Benchmark for NaNd(SO4)2·H2O (P3121)

### Volume
| source | value | notes |
|---|---|---|
| r²SCAN | 12.06 Å³/atom | calculated |
| measured | 12.01 Å³/atom | 296 K, diffraction |